First-principles data

## TaN2F4 (space group P-1), +1.5% uniaxial strain along [001]
DFT-LDA results
D(E) averaged from about 0.2 eV below to about 0.2 eV above EF: 0.667 states/eV per atom

## ilmenite NiTiO3 (space group R-3), +4.5% uniaxial strain along [1-100]
r2SCAN meta-GGA results
remark: not the ground state
magnetic moment: 0.40 μB/atom
measured: unstrained NiTiO3 (R-3): saturation moment per atom 0.446 μB (in a saturating field, 1.5 K, pulsed-field magnetisation)